| compound | symmetry | lab value | theory | mean atomic volume of the structure optimised with a machine-learned potential and not with DFT [A^3/atom] | MLIP formation energy (MLIP-relaxed structure, no DFT relaxation) [eV atom⁻¹] | MLIP energy above competing phases (MLIP-relaxed structure, no DFT relaxation) [meV/atom] |
|---|---|---|---|---|---|---|
| Li6GaSi | R-3m | - | a learned potential, on a structure that the potential relaxed and DFT didn't | 15.12 | -0.212 | 56 |
| Sm3Fe3WO12 | P1 | - | a learned potential, on a structure that the potential relaxed and DFT didn't | 12.05 | -2.666 | 87 |
| tetrasodium orthosilicate | P1 | Na4SiO4 (P-1): volume = 12.71 Å³/atom (diffraction), formation enthalpy = -2100 kJ/mol (298 K, Kubaschewski's thermochemical tables) | a learned potential, on a structure that the potential relaxed and DFT didn't | 15.70 | -2.274 | 105 |
| Be10Al2C5N2 | R3m | - | a learned potential, on a structure that the potential relaxed and DFT didn't | 7.49 | -0.576 | 43 |
| KFeI4 | P4/nbm | - | a learned potential, on a structure that the potential relaxed and DFT didn't | 40.82 | -0.757 | 33 |
| Fe3AlO6 | C2 | - | a learned potential, on a structure that the potential relaxed and DFT didn't | 10.40 | -2.067 | 121 |
| SrMgVN3 | C2/m | - | a learned potential, on a structure that the potential relaxed and DFT didn't | 15.52 | -0.861 | 214 |
| LaCo2O4 | I-4 | - | a learned potential, on a structure that the potential relaxed and DFT didn't | 13.36 | -2.065 | 154 |
| Ho2B3F15 | R3c | - | a learned potential, on a structure that the potential relaxed and DFT didn't | 12.08 | -3.566 | 15 |
| K2CoO3 | Cmcm | - | a learned potential, on a structure that the potential relaxed and DFT didn't | 19.57 | -1.225 | 217 |
| PdBe6P2 | Immm | - | a learned potential, on a structure that the potential relaxed and DFT didn't | 11.58 | -0.111 | 264 |
| LaScO3 | Cmcm | LaScO3 (Pnma): volume = 13.31 Å³/atom (diffraction) | a learned potential, on a structure that the potential relaxed and DFT didn't | 13.06 | -3.818 | 115 |
| SrY2TiO6 | P21 | - | a learned potential, on a structure that the potential relaxed and DFT didn't | 12.85 | -3.652 | 79 |
| KBi2FeO6 | P21 | - | a learned potential, on a structure that the potential relaxed and DFT didn't | 13.09 | -1.326 | 39 |
| trisodium borate | P21/m | Na3BO3 (P21/c): volume = 12.18 Å³/atom (diffraction) | a learned potential, on a structure that the potential relaxed and DFT didn't | 11.95 | -2.188 | 42 |
| Sc2RuBeC2 | P4/mmm | - | a learned potential, on a structure that the potential relaxed and DFT didn't | 12.95 | -0.356 | 194 |